Calculated properties

According to r2SCAN+DMFT at 600 K, paramagnetic, MgTi<sub>3</sub>O<sub>6</sub> (space group R-3) has a largest single-axis instantaneous local moment from dynamical mean-field theory of 1.37 Bohr magnetons, a largest long-time local moment (z component, paramagnetic DMFT) of 0.59 Bohr magnetons and a charge gap of the paramagnetic DMFT solution of 0.0 eV.
At the PBEsol+DMFT at 600 K with a fixed double counting, paramagnetic level, Ti2Te3 (space group C2/m) (double counting: fixed, bands: pbesol, kelvin: 600) shows a charge gap of the paramagnetic DMFT solution of 0.0 eV, a DMFT mass enhancement of 1.44, a linear specific-heat coefficient γ (DMFT, per f.u.) of 15.6 mJ/(mol K²), a largest long-time local moment (z component, paramagnetic DMFT) of 0.47 Bohr magnetons and a largest single-axis instantaneous local moment from dynamical mean-field theory of 1.69 Bohr magnetons.
As measured, CuSiO3 (dehydrated dioptase, R-3) has a band gap of 3.52 eV (powder, 300 K, UV-VIS reflectance). According to r2SCAN+U, CuSiO<sub>3</sub> (space group P2<sub>1</sub>/m) has a calculated lowest direct bandgap of 2.43 eV.
According to DFT (r2SCAN), MnCo3Ni3B3 (space group P63mc) has an average volume per atom of 9.3 A^3/atom.